Q: What does DFT (PBEsol) give for K2LaNb5O15 in P4/mbm (-1.2% biaxial strain in the (001) plane)?
A: The volume is 13 Å^3/atom.

Q: What does vdW-DF3-opt2 give for C12H12Cl4N2Pt in P-1?
A: The computed E_gap is 0.9 eV.

Q: What does DFT (PBEsol) give for Mn3B4 in Immm (at 4 GPa)?
A: The density of states within about 0.2 eV of the Fermi energy is 0.626 states/eV per atom, the spin polarisation near the Fermi level is 17.79 % and the highest spin moment of any atom is 1.579 Bohr magnetons.
Measurements on Mn3B4 (orthorhombic, Immm) at ambient pressure find an ordered moment of 0.44 μB (for Mn, 4.2 K, Mn II site).

Q: What does r2SCAN meta-GGA give for Cr3Au7 in C2/m (remark: not the ground state)?
A: The mean distance between the gold site and the 12 closest atoms is 2.892 Å.

Task: estimate the PET-OMAD-S (machine-learned potential) result for YSc2Au3 in P4/mmm (remark: without LO-TO splitting).
Answer: maximum zone-center phonon frequency (no LO-TO splitting) 225 1/cm

Q: What does PBEsol+DMFT give for MnNi5Cu2 in I4/mmm (at 8 GPa)?
A: The largest local d moment surviving at long times in the paramagnet is 3.145 Bohr magnetons and the largest instantaneous d-shell moment m_inst is 3.393 Bohr magnetons.

Task: estimate the PET-OMat-S (machine-learned potential) result for ordered Ti2AlSn2.5Ge0.5 in Cm.
Answer: Hill shear modulus 48.59 GPa, VRH Young's modulus 123.0 GPa, VRH Poisson's ratio 0.266, isotropic aggregate VP 4.851 km/s, shear sound speed (polycrystalline) 2.741 km/s and Debye temperature (elastic) 337.2 K

Task: estimate the MGGAC result for BaAgPO4 in I-4.
Answer: computed lowest direct bandgap 3.397 eV

Q: What does r2SCAN meta-GGA give for ZnPb2S2Se in C2?
A: The E_form is -0.7 eV atom⁻¹.

Q: What does DFT (PBEsol) give for ordered Ba0.5Sr0.5Te in P4/mmm?
A: The volume is 39 Å^3/atom.

Task: estimate the r2SCAN meta-GGA result for Ti3Pd2PtGe2Si in Amm2.
Answer: lattice parameter a 3.709 Å, lattice parameter b 11.36 Å, unit-cell parameter c 6.524 Å, ρ_calc 8.757 g/cm3, average nearest-neighbor distance 2.547 Å and smallest first-neighbour distance of palladium 2.478 Å

Q: What does r2SCAN+D3(BJ) give for InBi in P-6m2 (-2% uniaxial strain along [0001])?
A: The volume is 29 Å^3/atom.
In experiments on unstrained InBi (P4/nmm), the volume is 29.88 Å³/atom (diffraction).

Task: estimate the r2SCAN-L result for ordered Rb0.5Na0.5CuH2 in F-43m.
Answer: hole effective mass (harmonic mean over directions) 0.610 mₑ

Task: estimate the r2SCAN+D3(BJ) result for ordered Sn0.75Ge0.25Se2 in P-3m1.
Answer: ρ_calc 5.773 g/cm3, average nearest-neighbor distance 2.639 Å, lattice parameter a 7.545 Å, unit-cell parameter c 6.188 Å and mean distance between the germanium site and the 6 closest atoms 2.596 Å

Task: estimate the r2SCAN meta-GGA result for In2Sc3Ga2P7 in I4mm.
Answer: volume 19 Å^3/atom

Task: estimate the r2SCAN meta-GGA result for Pd3Co2 in Cmmm (spins 120° spiral).
Answer: magnetic moment 0.0 μ_B/atom

Q: What does PET-MAD-S 1.6 (machine-learned potential) give for Y3RuSn3Ge2 in P-62m?
A: The E_form is -0.7 eV atom⁻¹.

Q: What does OFR2 give for FeCu2Al4 in I4/mmm (remark: doubtful: it includes the strain energy of another functional's geometry)?
A: The energy difference ΔE with respect to the R3m phase is 2.38 meV/atom.

Q: What does HSE06+D3 give for Sb2AsS2 in C2/m (+4.5% biaxial strain in the (100) plane)?
A: The largest As–ligand distance in the first coordination shell is 2.717 Å and the ε⊥ (normal to the (100) plane) is -2.086 %.

Task: estimate the MACE-MPA-0 (machine-learned potential) result for ReFeGe in P63/mmc.
Answer: bulk modulus K 254 GPa

Q: What does GW (G0W0@HSE06) give for In2O3 in Cmc21 (-1.5% biaxial strain in the (001) plane)?
A: The computed lowest direct bandgap is 3.498 eV.
When unstrained In2O3 (cubic bixbyite, Ia-3) is measured, the band gap is 2.7 eV (single crystal, photoemission).

Q: What does DFT (PBEsol) give for CsAcTe2 in P63/mmc?
A: The elastic stiffness coefficient c33 is 39.79 GPa, the elastic stiffness coefficient c44 is 15.55 GPa, the VRH Poisson's ratio is 0.274, the isotropic aggregate VP is 2.718 km/s, the shear sound speed (polycrystalline) is 1.517 km/s and the Debye temperature (elastic) is 142.1 K.

Q: What does r2SCAN meta-GGA give for CuAgC4N6 in Amm2 (-1% biaxial strain in the (001) plane)?
A: The largest Ag–ligand distance in the first coordination shell is 2.043 Å.

Q: What does DFT-LDA give for Hf2FeIr2CoGa2 in P-4m2?
A: The computed E_gap is 0.0 eV.